Simulation summary

Crystal & Symmetry & Case & Method & Remark & Result & experiment \\
\hline
FePSe₃ & R3̄, no. 148 & under 6 GPa pressure & PBE+D3(BJ) & doubtful & volumetric strain -9.953 % & - \\
Ru₂IrNi₂Al₅ & P4mm, no. 99 & (001)-plane biaxial strain: +1.5% & MACE-MPA-0 (machine-learned potential) & - & E_strained − E_unstrained 6.186 meV/atom; average of the two in-plane principal stresses (tension taken as positive) 4.989 GPa & - \\
SnHfO₄ & P4̄2₁m, no. 113 & +3% [110] uniaxial strain & HSE06@PBE & - & calculated smallest direct gap 4.248 eV & - \\
ordered CdS₀.₅Se₀.₅ & I2₁2₁2₁, no. 24 & (001)-plane biaxial strain: -2% & r2SCAN & - & first-shell S bond distance (max.) 2.552 angstrom; out-of-plane strain normal to (001) 2.898 % & - \\
EuCaMn4P4 & P2/m & +1.6% biaxial strain in the (001) plane, other dimensions held & PBE & - & avg. NN distance rNN 2.407 angstrom; min. Ca–1NN distance 2.932 angstrom; first-shell Ca bond distance (max.) 2.945 angstrom & - \\
WC-type molybdenum phosphide & - & (0001)-plane biaxial strain: -1% & PBE & - & out-of-plane strain normal to (0001) 0.638 % & - \\
BiSbTe₃ & - & atomically thin sheet, -3% equibiaxial in-plane strain & PET-OMAD-S+D3(BJ) (machine-learned potential) & - & E_strained − E_unstrained 10.09 meV/atom; mean in-plane 2D stress (positive = tensile) -1.824 N/m & - \\
AgSbO2 & Pmc21 & - & LDA & - & volume 14.1 Å³/atom & - \\
ordered Ge₀.₂Si₀.₈C & R3m, no. 160 & under 6 GPa pressure & optB88-vdW & - & DOS near EF (about ±0.2 eV) 0.166 states/eV per atom & - \\
AgIn₂Sn & Cmmm, no. 65 & - & PBE & - & DOS near EF (about ±0.2 eV) 0.466 states/eV per atom & - \\
In3Ga2Al2As7 & R3m & - & PBEsol & - & volume 25.1 Å³/atom & - \\
NbW2GeSi5 & Cm & - & rev-vdW-DF2 & - & heat of formation -0.23 eV per atom & - \\
stishovite (silica) & - & +1.2% [110] uniaxial strain & r2SCAN & without LO-TO splitting & highest phonon wavenumber at q = 0 (without LO–TO splitting) 946 cm-1 & unstrained SiO2 (P42/mnm): highest zone-centre phonon = 966.2 cm⁻¹ (Raman) \\
AuGaNI & R3m, no. 160 & - & PET-OMAD-S (machine-learned potential) & - & heat of formation 0.19 eV per atom & - \\
Cu₂Al₂SSe₃ & C2, no. 5 & - & r2SCAN & - & calculated smallest direct gap 1.484 eV & - \\
ordered In₀.₅Ga₀.₅Te & I222, no. 23 & -1% [100] uniaxial strain & HSE06@PBE & doubtful: the step to a band edge, which was taken from another method's bands, may not hold here & calculated smallest direct gap 0.449 eV & - \\
Sc₃AlB₂N₆ & Amm2, no. 38 & - & LDA & doubtful: it includes the strain energy of another functional's geometry & heat of formation -1.18 eV per atom & - \\
Ba2NF & P-3m1 & - & r2SCAN & - & hole conductivity effective mass (directional harmonic mean) 2.128 mₑ & - \\
EuSnGe₂P₃ & Pmc2₁, no. 26 & - & PBE+U & - & unit cell dimension a 3.789 angstrom; lattice constant b 8.588 angstrom; c-axis lattice parameter 10.25 angstrom & - \\
ZrGeSiO₆ & P2, no. 3 & - & LDA & doubtful: it includes the strain energy of another functional's geometry & heat of formation -2.77 eV per atom & - \\
Mg₂ZnO₃ & Immm, no. 71 & (001)-plane biaxial strain: +1.5% & PBEsol & - & static dielectric constant ε0 15.1 & - \\
CaLaScO₄ & I4mm, no. 107 & - & r2SCAN & - & density 4.629 g/cc; avg. NN distance rNN 2.029 angstrom; unit cell dimension a 4.196 angstrom; ⟨d⟩ from the Ca site to its 5 NNs 2.163 angstrom & - \\
SrMg₂SnH₈ & P3̄m1, no. 164 & - & PET-OMat-S (machine-learned potential) & - & C11 23.78 GPa; C12 22.25 GPa; C13 18.60 GPa; C33 52.83 GPa; C44 0.95 GPa & - \\
SnPb₃Se₃Te & Pm, no. 6 & - & rVV10 & - & density 7.241 g/cc; avg. NN distance rNN 3.050 angstrom; unit cell dimension a 4.516 angstrom; lattice constant b 4.455 angstrom; c-axis lattice parameter 12.59 angstrom; conventional unit cell angle β 90.41 ° & - \\